Calculated properties

full-Heusler TiNi2Sn, keeping the ScNi2Sn lattice
functional: MS2
calculated band gap: 0.00 eV
expt.: unstrained TiNi2Sn (Heusler, Fm-3m): band gap = 0 eV (a metal, no gap)

rock-salt sodium iodide, at p = 0.5 GPa
functional: DFT-LDA
hole mass (harmonic mean over directions): 0.689 m_e

β-brass (CuZn) (Pm-3m), (111)-plane biaxial strain: +2%, cell clamped out of plane
functional: GGA-PBEsol
remark: without LO-TO splitting
top optical phonon: 205 cm⁻¹

V3Rh (Pm-3n)
functional: GGA-PBEsol
density of states within about 0.2 eV of the Fermi level: 0.815 states/eV per atom
shear modulus (Hill average): 113.6 GPa
Young's modulus (Hill average): 294.0 GPa
elastic constant C11: 438.4 GPa
elastic constant C12: 136.7 GPa
elastic constant C44: 93.88 GPa

ilmenite cadmium metastannate
functional: AM05
volume: 13.3 Å³ per atom

Ga3Ni2 (P-3m1)
functional: DFT-LDA
energy of formation: -0.45 eV per atom

BN (F-43m), -1% biaxial strain in the (111) plane
functional: PBEsol on HSE06 bands + spin-orbit coupling
electron mobility at 300 K (mean over directions): 1314 cm²/(V s)
electron mobility at 300 K (in the strained plane, on average): 1344 cm²/(V s)
electron mobility at 300 K (normal to the strained plane): 1254 cm²/(V s)
hole mobility at 300 K (mean over directions): 453.0 cm²/(V s)
hole mobility at 300 K (in the strained plane, on average): 558.8 cm²/(V s)
hole mobility at 300 K (normal to the strained plane): 241.3 cm²/(V s)
expt.: BN (cubic, F-43m): hole mobility = 500 cm²/(V s) (5e+18 carriers per cm³, Hall mobility, p-type); unstrained BN (cubic, F-43m): electron mobility = 200 cm²/(V s) (300 K)

CrB-type niobium monoboride, uniaxially strained by -1% along [010]
functional: GGA-PBEsol
longest distance from B to its first shell of neighbours: 1.879 Å
mean transverse strain: 0.191 %

3R-copper aluminum dioxide
functional: PET-OMAD-S (machine-learned potential)
shear modulus (Hill average): 76.64 GPa
Young's modulus (Hill average): 201.3 GPa
elastic constant C11: 293.4 GPa
elastic constant C12: 80.34 GPa
elastic constant C13: 93.31 GPa
elastic constant C33: 570.8 GPa

CaSiF6 (calcium fluosilicate) (Fm-3m)
functional: GGA-PBEsol
shear modulus (Hill average): 28.45 GPa
Young's modulus (Hill average): 75.02 GPa
elastic constant C11: 176.9 GPa
elastic constant C12: 14.90 GPa
elastic constant C44: 11.55 GPa

PdTe2 (P-3m1)
functional: SCAN
density of states within about 0.2 eV of the Fermi level: 0.462 states/eV per atom
mean Fermi velocity: 6.994 10⁵ m/s

zinc-blende gallium monoarsenide, uniaxially strained by -1.5% along [110]
functional: GGA-PBEsol
shear modulus (Hill average): 43.26 GPa
Young's modulus (Hill average): 108.2 GPa
energy relative to the unstrained cell: 1.984 meV/atom
Poisson's ratio (Hill average): 0.250
longitudinal speed of sound in a polycrystal: 4.935 km/s
expt.: unstrained GaAs (F-43m): shear modulus = 46.6 GPa, Young's modulus = 116 GPa, Poisson's ratio = 0.24, longitudinal speed of sound = 5.24 km/s

NiAl3 (nickel trialuminide) (P-6m2)
functional: DFT-LDA
calculated band gap: 0.00 eV
expt.: NiAl3 (Pnma): band gap = 0 eV (metallic, no gap)

rutile tin(IV) oxide, -2% (001) biaxial strain
functional: GGA-PBE
volume: 12.3 Å³ per atom
expt.: unstrained SnO2 (P42/mnm): volume = 11.91 Å³/atom (diffraction)

Au1 Ga1 Li2 (F-43m)
functional: GGA-PBEsol
density of states within about 0.2 eV of the Fermi level: 0.295 states/eV per atom
mean Fermi velocity: 10.38 10⁵ m/s
shear modulus (Hill average): 32.00 GPa
Young's modulus (Hill average): 83.35 GPa
elastic constant C11: 86.52 GPa
elastic constant C12: 62.16 GPa

cristobalite-type boron orthophosphate
functional: MACE-MPA-0 (machine-learned potential)
energy of formation: -2.48 eV per atom

AlSb (F-43m)
functional: GW (G0W0 from PBE)
calculated band gap: 1.71 eV
expt.: band gap = 1.6 eV

Be (beryllium) (P63/mmc), uniaxially strained by -2.4% along [0001]
functional: optB88-vdW
calculated band gap: 0.00 eV
expt.: unstrained Be (P63/mmc): band gap = 0 eV (a metal, no gap)

B3 aluminium arsenide, at p = 1 GPa
functional: HSE06 hybrid DFT
calculated smallest direct gap: 2.983 eV
expt.: AlAs (F-43m) at ambient pressure: smallest direct gap = 3.13 eV

hcp zinc metal (P63/mmc)
functional: GGA-PBEsol
remark: without LO-TO splitting
top optical phonon: 155 cm⁻¹
expt.: highest zone-centre phonon = 4.57 THz (hcp, 80 K, Γ3+ mode)

rock-salt scandium monoselenide
functional: r2SCAN meta-GGA
elastic Debye temperature: 361.9 K

C1 Si1 W1 (I4mm)
functional: revPBE
volume: 12.5 Å³ per atom

InP3 (R-3m)
functional: GGA-PBEsol
remark: doubtful
resistivity from phonons at 300 K (in the basal plane): 62.81 μΩ cm
resistivity from phonons at 300 K (along c): 74.97 μΩ cm
electron-phonon coupling constant λ: 0.233
electrons' mean free path at 300 K: 11.14 nm

rock-salt NaCl (Fm-3m)
functional: r2SCAN meta-GGA
volume: 21.8 Å³ per atom
expt.: volume = 21.99 Å³/atom (293 K, diffraction)